Formula; Space group; Case; Method; Remark; Result; lab value
AsIn4N3; P-43m, #215; -; GFN1-xTB (tight binding); -; atomic volume 19 Å³ per atom; -
HfO4V; Cmmm, #65; under uniaxial strain of -0.8% in the [100] direction; PBE; -; atomic volume 11 Å³ per atom; -
hcp silver; -; -; r2SCAN; -; "elastic stiffness c33 162.4 GPa; elastic stiffness c44 23.16 GPa; Poisson's ratio from the Hill-averaged bulk and shear moduli 0.367; longitudinal wave speed cL in a polycrystal 3.744 km/s; transverse sound velocity vt of the polycrystalline aggregate 1.715 km/s; Debye temperature from elastic wave velocities 222.2 K"; "Ag (Fm-3m): longitudinal speed of sound = 3.6 km/s (isotropic), transverse speed of sound = 1.61 km/s (isotropic); Ag (fcc, Fm-3m): Debye temperature = 226 K (calorimetric, low-temperature limit); Ag (phase not stated): Poisson's ratio = 0.37 (drawn, annealed)"
AgAsClIn; I212121, #24; -; PW91; doubtful: it includes the strain energy of another functional's geometry; enthalpy of formation -0.3 eV atom⁻¹; -
CCa2O6Si; R32, #155; (0001) in-plane biaxial strain of +2.4%; HSE06; -; calculated VBM–CBM gap 5.4 eV; -
Be3Cd3S5Se; P3m1, #156; under uniaxial strain of +2% in the [0001] direction; PBEsol; -; "directionally averaged hole effective mass (harmonic mean) 0.545 m_0; ΔE vs. the undeformed cell 3.027 meV per atom; tension-positive uniaxial stress 2.584 GPa"; -
Zn2SnGeO6; R3; +0.8% biaxial strain in the (0001) plane; PBEsol; -; calculated lowest direct bandgap 1.330 eV; -
TiGeO4; Cmmm; at 2.5 GPa; PBEsol; doubtful; mean high-frequency relative permittivity 5.941; -
Mo2N3Ti; P63/mmc, #194; -; LDA; -; DOS near EF (about ±0.4 eV) 0.372 states/eV per atom; -
BaCPd2S; P4mm, #99; -; PBEsol; -; enthalpy of formation -0.2 eV atom⁻¹; -
RuCoSi4; P4/mmm; -; PBE; -; enthalpy of formation -0.4 eV atom⁻¹; -
W2SiGe; Pmmm; -; PET-OMat-S (machine-learned potential); -; enthalpy of formation 0.4 eV atom⁻¹; -
GeNi4Si3; Pm, #6; -; PBE+rVV10L; doubtful: it includes the strain energy of another functional's geometry; enthalpy of formation -0.5 eV atom⁻¹; -
Fe5Ni3; Cmmm, #65; -; r2SCAN; doubtful: it includes the strain energy of another functional's geometry; enthalpy of formation 0.1 eV atom⁻¹; -
SrAg2Si2; I4/mmm; +2% biaxial strain in the (001) plane; PBEsol; -; atomic volume 20 Å³ per atom; unstrained SrAg2Si2 (I4/mmm): volume = 20.11 Å³/atom (diffraction)
AsNbS4; P-6m2, #187; lattice fixed to that of SbNbS4; optB88-vdW; -; DOS near EF (about ±0.2 eV) 0.829 states/eV per atom; -
AsIn2Sb; P-4m2, #115; -; r2SCAN; without LO-TO splitting; top zone-centre optical mode 197 cm⁻¹; -
AsB2Sb; P-4m2, #115; -; LDA; -; Debye temperature from elastic wave velocities 552.1 K; -
C4Ge2Si5Zr; R3, #146; -; PBEsol; -; atomic volume 14 Å³ per atom; -
Mo4FeCoB4; P4/m; -; r2SCAN+rVV10; -; "DOS near EF (about ±0.2 eV) 0.503 states/eV per atom; spin polarisation in the vicinity of the Fermi level -7.66 %; maximum site-projected spin moment 2.298 μ_B"; -
Hg8S3Se3Te2; P3m1; -; LDA; -; "density 8.167 g/cm^3; average nearest-neighbor distance 2.585 Å; lattice parameter along the a axis 4.278 Å; unit-cell edge length c 28.14 Å; mean Hg-site bond distance (CN = 4) 2.630 Å"; -
AlGa3O6; R3, #146; (0001) in-plane biaxial strain of -3%; PBE; -; average electron effective mass 0.28 m_0; -
CrN3VW; P3m1, #156; -; LDA (VWN); -; calculated VBM–CBM gap 0.0 eV; -
C5Si4Sn; P3m1, #156; (0001) in-plane biaxial strain of +1.5%; PBEsol; -; "ΔE vs. the undeformed cell 7.673 meV per atom; avg. in-plane stress (+ = tension) 7.096 GPa"; -